Benchmark for Eu2Sn2O7 (Fd-3m)

Formation energy
- experiment: -2889 kJ/mol, or -2.722 eV/atom (formation enthalpy, drop solution calorimetry with the oxides' enthalpies)
- calculated, r2SCAN: -2.553 eV/atom

Lattice constant a
- experiment: 10.483 Å (experimental value quoted from Denisova et al.)
- experiment: 10.474 Å (pyrochlore)
- calculated, PBEsol: 10.49 Å